DFT results

| Formula | Symmetry | System | Method | Remark | Result | measured |
|---|---|---|---|---|---|---|
| ordered In0.5Al0.5Te | Cm | - | DFT-PBEsol | - | average volume per atom 29.7 Å³ per atom | - |
| ordered Cs0.5Rb0.5Se | Pmc2_1 | - | DD-RSH-CAM | - | theoretical E_gap 3.17 eV | - |
| NbW2Mo | Fm-3m | - | r2SCAN-L | - | theoretical E_gap 0.00 eV | - |
| H2SeSr2 | I4/mmm | [110], [001] shear strain component = +6.75% | optB88-vdW | - | ΔE vs. the undeformed cell 5.279 meV/atom; τ 1.265 GPa | - |
| CdPb2Se4Sn | R3m | uniaxial strain ε = -1.6% along [0001] | DFT-HSE06 | without LO-TO splitting | top zone-centre optical mode 161 cm⁻¹ | - |
| Nb2MoO8 | P1 | +2.4% biaxial strain in the (001) plane, other dimensions held | SevenNet-l3i5 (machine-learned potential) | - | ΔE vs. the undeformed cell 11.50 meV/atom; direction-averaged in-plane stress σip (positive for tension) 4.770 GPa | - |
| Al6CuRh | P4/mmm | - | DFT-PBEsol | - | intrinsic resistivity at 300 K 17.1 micro-ohm cm | - |
| BCuS2 | I-42d | +4.5% [001] uniaxial strain, lateral dimensions fixed | DFT-HSE06 | - | theoretical E_gap 3.08 eV | BCuS2 (I-42d): optical gap = 3.61 eV (at an unstated temperature, by diffuse reflectance, on a powder) |
| AuBr2Cs3 | I4/mmm | - | DFT-r2SCAN | - | conduction-band effective mass 0.51 mₑ | - |
| LuNaS2 | R-3m | -3% (0001) biaxial strain | DFT-PBEsol | - | static dielectric constant κ 12.8 | - |
| Zr3S5Te | P3m1 | +3% uniaxial strain along [11-20], other dimensions held | r2SCAN+SOC | - | D(E) averaged from about 0.2 eV below to about 0.2 eV above EF 0.192 states/eV per atom | - |
| AlIn2N3 | Imm2 | - | PET-OMAD-S (machine-learned potential) | without LO-TO splitting | top zone-centre optical mode 667 cm⁻¹ | - |
| γ′-Co3Ti | - | - | MEAM (force field) | - | average volume per atom 11.7 Å³ per atom | volume = 11.38 Å³/atom (diffraction) |
| Rb2BiSbO4 | C2 | +3% uniaxial strain along [100] | r2SCAN+SOC | - | theoretical E_gap 2.22 eV | - |
| Pt2Mo-type Ni2V | Immm | uniaxial strain ε = +3% along [001] | MEAM (force field) | - | lowest optical phonon frequency at Γ (imaginary shown as negative) 213.3 cm⁻¹ | - |
| Ca2TiSnO6 | Fm-3m | - | rigid-ion Morse (force field) | - | Hill-averaged shear modulus GH 95.76 GPa; E_Hill 241.4 GPa; elastic stiffness coefficient c11 296.1 GPa; elastic stiffness coefficient c12 104.1 GPa; elastic stiffness coefficient c44 95.57 GPa; maximum phonon frequency at Γ (simulation cell) 946.0 cm⁻¹ | - |
| Ag3BiCd2O6 | C2/m | -3% (010) biaxial strain | DFT-r2SCAN | - | average volume per atom 15.3 Å³ per atom | - |
| BeOsSi | I4mm | - | LAK | - | directionally averaged hole effective mass (harmonic mean) 0.300 mₑ | - |
| LuNb2O8Sc | I-4m2 | - | DFT (LDA) | - | formation energy -3.33 eV atom⁻¹ | - |
| Co2PdPtSi2 | P4mm | uniaxial strain ε = +0.75% along [110] | DFT-r2SCAN | without LO-TO splitting | top zone-centre optical mode 434 cm⁻¹ | - |
| CsAgI2 | P4/nmm | on the lattice of CsAgBr2 | DFT-r2SCAN | - | mean nearest-neighbour distance 2.957 Å; avg. 1NN shell distance (I site) 2.862 Å | - |
| LiNiH3 | Pm-3m | - | DFT-PBEsol | - | Hill-averaged Poisson ratio 0.244; polycrystalline longitudinal elastic wave velocity vl 7.240 km s⁻¹; polycrystalline transverse sound velocity 4.211 km s⁻¹; θD^el 741.0 K | - |
| ordered PbGe0.75Sn0.25 | R3m | - | HSE12 | - | average volume per atom 33.0 Å³ per atom | - |
| Hf2S3Te3V | P3m1 | - | rVV10 | - | lowest optical phonon frequency at Γ (imaginary shown as negative) 18.19 cm⁻¹ | - |
| I6LiNaZn2 | Cm | - | DFT-r2SCAN | - | formation energy -1.11 eV atom⁻¹ | - |
| As4Ca3Cu2Mg2 | P-3m1 | - | DFT-r2SCAN | - | lowest optical phonon frequency at Γ (imaginary shown as negative) 62.19 cm⁻¹; directionally averaged lattice thermal conductivity κL at 300 K 4.269 W/m·K; 300 K lattice thermal conductivity (LTC) transverse to the c axis 5.144 W/m·K; κL along the c axis at 300 K 2.519 W/m·K; average lattice thermal conductivity of the isotopically pure crystal at 300 K 4.324 W/m·K | - |
| CoH6Pt | R-3 | - | rSCAN | - | magnetization M 0.12 Bohr magnetons per atom | - |
| MgRu2Ta | P4/mmm | - | DFT (LDA) | - | average volume per atom 14.8 Å³ per atom | - |
| HfMgSc | P3m1 | - | DFT-PBEsol | - | elastic stiffness coefficient c13 20.70 GPa; elastic stiffness coefficient c33 146.3 GPa; elastic stiffness coefficient c44 29.20 GPa; Drude plasma energy ħω_p averaged over directions 2.477 eV; free-carrier plasma energy in the ab plane 2.683 eV; c-axis unscreened plasma energy 2.001 eV | - |
| Al2PdPtZr2 | P-6m2 | - | DFT-r2SCAN | - | lowest optical phonon frequency at Γ (imaginary shown as negative) 53.38 cm⁻¹ | - |
| BeBrCl3Cu2 | Cm | -1.6% (010) biaxial strain | PET-OMat-S (machine-learned potential) | - | average volume per atom 21.3 Å³ per atom | - |
| O6Pb3Sn | R-3 | at 6 GPa | DFT-PBEsol | without LO-TO splitting | top zone-centre optical mode 692 cm⁻¹ | - |